Crystal, Space group, Case, Functional, Remark, Result, measured
trigonal Fe₃AlNi₂ intermetallic, P3m1, -, PBEsol, doubtful, transverse speed of sound in a polycrystal 3.775 km/s; elastic Debye temperature 566.1 K, -
tetragonal AuSn intermetallic, I4/mmm, -, PET-MAD-S 1.6 (machine-learned potential), -, volume 23.5 Å³ per atom, AuSn (P63/mmc): volume = 22.35 Å³/atom (diffraction)
orthorhombic Li₂GeS₃, Imm2, -, PBEsol, -, bulk modulus 38 GPa, -
tetragonal La₂PdZnAs₂O₂, P4̄m2, under biaxial strain of +0.8% in the (110) plane, MACE-MPA-0 (machine-learned potential), without LO-TO splitting, top optical phonon 403 cm⁻¹, -
ZrPt2, I4/mmm, -, PET-OMat-S (machine-learned potential), -, volume 17.7 Å³ per atom, -
PdAu2Zn2, R-3m, at 1.5 GPa, r²SCAN, -, lowest optical phonon at the zone centre (negative if imaginary) 94.95 cm⁻¹, -
cubic Nb₃CrC₄ (niobium chromium carbide), Pm3̄m, -, SevenNet-0 (machine-learned potential), -, transverse speed of sound in a polycrystal 4.256 km/s; elastic Debye temperature 638.2 K, -
cubic HfCu₄Al intermetallic, F4̄3m, -, PBEsol, -, density of states within about 0.2 eV of the Fermi level 0.468 states/eV per atom; shear modulus (Hill average) 56.61 GPa; Young's modulus (Hill average) 151.5 GPa; elastic constant C11 201.0 GPa; elastic constant C12 133.5 GPa; elastic constant C44 80.05 GPa, -
tetragonal Mg₂AgAlSe₄ (magnesium silver aluminum selenide), I4̄2m, -, HISS, -, calculated smallest direct gap 3.423 eV; hole mass (harmonic mean over directions) 1.454 m_e; shear modulus (Hill average) 18.98 GPa; Young's modulus (Hill average) 51.02 GPa; elastic constant C11 71.65 GPa; elastic constant C12 46.73 GPa, -
hexagonal Hf₂N₂S, P6₃/mmc, -, PBEsol, without LO-TO splitting, top optical phonon 634 cm⁻¹, -
trigonal ZrPdTe₄ (zirconium palladium telluride), P3̄m1, -, PBEsol, doubtful, Drude plasma energy (mean over directions) 2.953 eV; Drude plasma energy (in the basal plane) 3.249 eV; Drude plasma energy (along c) 2.247 eV, -
Y3LuGa3B, Cm, -, PBEsol, -, bulk modulus 79 GPa, -
MgZnGe2As4, I-4, -, r2SCAN+SOC, -, volume 23.6 Å³ per atom, -
TaPd2Ni, P4/mmm, -1.2% biaxial strain in the (001) plane, PET-OMat-S (machine-learned potential), -, lowest optical phonon at the zone centre (negative if imaginary) 89.16 cm⁻¹, -
hexagonal Hf₄O₂AsTe, P6̄m2, -, HSE06, -, density of states within about 0.2 eV of the Fermi level 0.512 states/eV per atom, -
orthorhombic BaZn₂SiGe, Imm2, -, mBEEF, -, energy of formation -0.23 eV per atom, -